Within PBE+D3, ordered Mg0.5Hg0.5Se0.5Te0.5 [R3m] (remark: without LO-TO splitting) is found to have an ω_max(Γ) of 258 cm-1.
Zn4SnSiO8 [I-4] was studied in MACE-MPA-0 (machine-learned potential) (remark: without LO-TO splitting), where its ω_max(Γ) equals 809 cm-1.
Pt2Au2CdGe [P-6m2] was studied in MACE-MPA-0 (machine-learned potential) (remark: without LO-TO splitting), where its ω_max(Γ) equals 177 cm-1.
Within SevenNet-0 (machine-learned potential), CdSnSi2O6 [C2/c] (remark: without LO-TO splitting) is found to have an ω_max(Γ) of 968 cm-1.
cubic AlLaO3 (-2% equibiaxial strain in (001)) was studied in DFT (PBE) (remark: without LO-TO splitting), where its ω_max(Γ) equals 720 cm-1.
ordered W0.5Mo0.5S3 [P4mm] was studied in vdW-DF-cx (remark: doubtful: it relaxed to a cell whose proportions differ from the given one's by over 8%; without LO-TO splitting), where its ω_max(Γ) equals 528 cm-1.
B1 NaF (uniaxial [110] strain of +1%) was studied in DFT (PBE) (remark: without LO-TO splitting), where its ω_max(Γ) equals 230 cm-1. Experimentally, unstrained NaF (Fm-3m) has a highest zone-centre phonon of 250.5 cm⁻¹.
Within DFT (PBE), c-HfO2 (external pressure of 6 GPa) (remark: without LO-TO splitting) is found to have an ω_max(Γ) of 583 cm-1. When HfO2 (P21/c) at ambient pressure is measured, the highest zone-centre phonon is 773 cm⁻¹ (Raman scattering).
MoSi2-type AlAu2 [I4/mmm] was studied in SevenNet-0 (machine-learned potential) (remark: without LO-TO splitting), where its ω_max(Γ) equals 168 cm-1.
Within vdW-DF-C09, CsBa2AsCl2 [P-6m2] (+2.25% uniaxial strain along [11-20]) (remark: without LO-TO splitting) is found to have an ω_max(Γ) of 176 cm-1.
wurtzite AlSb was studied in PET-OMAD-S (machine-learned potential) (remark: without LO-TO splitting), where its ω_max(Γ) equals 318 cm-1. Measurements on AlSb (F-43m) find a highest zone-centre phonon of 319 cm⁻¹ (infrared reststrahlen reflectivity).
Within MACE-MPA-0 (machine-learned potential), MoW2N3 [Amm2] (remark: without LO-TO splitting) is found to have an ω_max(Γ) of 584 cm-1.
Within SevenNet-0+D3(BJ) (machine-learned potential), CuPt-ordered GaP0.5As0.5 (remark: without LO-TO splitting) is found to have an ω_max(Γ) of 346 cm-1.
Within DFT (PBE), Li2TaNbO6 [R-3] (remark: without LO-TO splitting) is found to have an ω_max(Γ) of 865 cm-1.
Within PET-OMat-S (machine-learned potential), AuInP2 [P-4m2] (remark: without LO-TO splitting) is found to have an ω_max(Γ) of 320 cm-1.
Within rigid-ion Morse (force field), Ba2SrTi3O9 [Pmm2] (+1% uniaxial strain along [010]) (remark: doubtful; without LO-TO splitting) is found to have an ω_max(Γ) of 696 cm-1.